Y2Al5BN8 (P3m1, #156), at p = 9 GPa | GGA-PBEsol | calculated smallest direct gap 2.385 eV
Cu2BrI (P3m1, #156), using the Cu2ClI cell parameters | PBE+D3(BJ) | calculated smallest direct gap 0.797 eV
InF3 (R-3c, #167), at p = 4 GPa | PBE0@PBE | calculated smallest direct gap 7.259 eV; vs observed: InF3 (R-3c) at ambient pressure: band gap = 8.2 eV
ZnCl2 (R-3m, #166) | HSE06@PBE | calculated smallest direct gap 5.785 eV
InGaP2 (P3m1), +1.8% shear strain between [1-100] and [11-20] | GGA-PBE | calculated smallest direct gap 0.419 eV; vs observed: unstrained InGaP2 (alloy, F-43m): band gap = 1.9 eV (295 K)
WMoO6 (Imma, #74), biaxially strained by +0.5% in the (100) plane | PBE0@PBE | calculated smallest direct gap 2.383 eV
SrSnO2 (P4mm, #99) | HSEsol | calculated smallest direct gap 2.020 eV
antifluorite Mg2Pb, at p = 1.5 GPa | GW (G0W0 from PBE) | calculated smallest direct gap 0.951 eV
wurtzite ZnTe (P63mc, #186) | PBE+D3(BJ) | calculated smallest direct gap 1.220 eV; vs observed: ZnTe (P63mc): band gap = 2.3 eV (nanostructure, micro-photoluminescence of single nanowires at room temperature)
LiAgGeO3 (Pmm2, #25) | HSE06@PBE | calculated smallest direct gap 2.533 eV
cubic BaF2 | GW (G0W0 from PBE) | calculated smallest direct gap 9.586 eV; vs observed: smallest direct gap = 11.0 eV (far-UV reflectance)
MgScLuO4 (I4mm, #107) | mBJ | calculated smallest direct gap 4.304 eV
KNbO3 (P4mm, #99) | WC | calculated smallest direct gap 2.444 eV
wurtzite InP | GW (G0W0 from PBE) | calculated smallest direct gap 1.064 eV; vs observed: InP (P63mc): band gap = 1.42 eV (nanostructure, 300 K, photoluminescence)
Zn2SSe (P3m1, #156), at p = 2 GPa | HSE | calculated smallest direct gap 2.845 eV
W2S3Se (P-3m1, #164), biaxially strained by -1.2% in the (0001) plane | GFN1-xTB (tight binding) | calculated smallest direct gap 2.124 eV